crystal; symmetry; system; theory; remark; result; measured
tetragonal HfMoRhZr; P4mm, no. 99; neutral Mo monovacancy (V_Mo), vs. pure elements, 32 atoms/cell; HSE06; doubtful: it includes the strain energy of another functional's geometry; E_f 2.10 eV; -
orthorhombic Ag2CdS4Si; Pmn2_1, no. 31; Nb-on-Cd substitution (Nb_Cd), 1 of 4 replaced; r2SCAN; -; ΔE_sub 1.78 eV; -
Ta5Al3; Fmmm; -; rev-vdW-DF2; -; density of states N(E) averaged over approximately E_F ± 0.4 eV 0.526 states/eV per atom; -
GaAl4B3P8; Cm; neutral Al vacancy (site 3 of 3), 32-atom cell; HSE06; doubtful: the cell, or its vacuum, may be too small for this result; "computed widest band gap in the vicinity of the Fermi level 0.581 eV; computed energy gap between occupied and unoccupied states 0.299 eV; net magnetic moment of the simulation cell (spin only) 0.999 μB; max. atomic spin moment m_s 0.310 μB"; -
tetragonal Co8In; I4/mmm, no. 139; -; r2SCAN; -; volume per atom 11.8 Å³ per atom; -
tetragonal CoZr2; I4/mcm, no. 140; -; LDA; -; density of states N(E) averaged over approximately E_F ± 0.4 eV 1.135 states/eV per atom; -
trigonal AsGa3PSb; P3m1, no. 156; neutral antisite P on the Ga sublattice (P_Ga) (next to 3 As and 1 P), 36-atom supercell; PBEsol; doubtful; "net magnetic moment of the simulation cell (spin only) 0.248 μB; max. atomic spin moment m_s 0.031 μB"; -
rhombohedral Ir3Sn2Ti2; R3m, no. 160; (11-20) surface, 11.0-Å-thick slab; r2SCAN; -; work function 4.37 eV; -
trigonal CsF6FeGa; P312, no. 149; (11-20) surface, 5.4-Å-thick slab; HISS; doubtful: the result may have an error that comes from the set-up or the analysis; max. atomic spin moment m_s 3.454 μB; -
Ag2In; -; (001) film, t_film ≈ 12 Å, surface ∥ parent {0001}_hex; PBEsol; -; density of states N(E) averaged over approximately E_F ± 0.2 eV 0.288 states/eV per atom; -
monoclinic chromium diphosphide; C2/m, no. 12; (100) surface, 10.6-Å-thick slab; HSE03; -; density of states N(E) averaged over approximately E_F ± 0.2 eV 0.255 states/eV per atom; -
cubic tungsten dioxide; Fm-3m, no. 225; (111) surface, 14.1-Å-thick slab; vdW-DF3-opt2; doubtful: it includes the strain energy of another functional's geometry; E_surf 1.26 J m-2; -
monoclinic BaCd2Rb2Se4; C2/m, no. 12; -; r2SCAN; doubtful; harmonic average of the effective mass of holes over crystal directions 1.061 m_0; -
Ge3Si; P3m1; As substituting for Si (site 1 of 4), 1 in 12; r2SCAN+rVV10; doubtful; "net magnetic moment of the simulation cell (spin only) 0.250 μB; max. atomic spin moment m_s 0.022 μB"; -
tetragonal CoFe5Ni4; P4/m, no. 83; (110) surface, 7.9-Å-thick slab; HSE06; -; work function 4.07 eV; -
tetragonal AlMn3V2; P4/mmm, no. 123; -; PBEsol; -; net magnetization 0.28 μ_B/atom; -
geikielite (MgTiO3); R-3; Y substituting for Mg, 1 in 8; SCAN+rVV10; -; "net magnetic moment of the simulation cell (spin only) 1 μB; max. atomic spin moment m_s 0.471 μB"; -
tetragonal Fr4HfTe4; I-42m, no. 121; (110) surface, 16.4-Å-thick slab; r2SCAN; -; "average nearest-neighbour interatomic distance 3.260 angstrom; film thickness (nucleus to nucleus) 15.89 angstrom; shortest nearest-neighbor distance 2.690 angstrom"; -
tetragonal CoFePt; I4mm, no. 107; (100) surface, 6.7-Å-thick slab; HSE12s; -; computed band-gap energy 0.00 eV; -
monoclinic HfO6V2; C2/m, no. 12; (110) surface, 6.5-Å-thick slab; HISS; -; computed band-gap energy 3.72 eV; -
rhombohedral GdTe2Tl; R-3m, no. 166; (11-20) surface, 8.8-Å-thick slab; r2SCAN; -; IP 4.81 eV; -
Ga2AlN2As; Pm; neutral N vacancy (site 1 of 4), 24-atom cell, from the pure elements; r2SCAN+D4; -; E_f 2.47 eV; -
LiAg3Ru2O6; C2/m; -; PBEsol+DMFT; -; computed band-gap energy 0.00 eV; band gap 0.1 eV (powder, optical conductivity)
tetragonal Ge3IrSr; I4mm, no. 107; neutral Sr monovacancy (V_Sr), vs. pure elements, 25 atoms/cell; r2SCAN; -; E_f 4.01 eV; -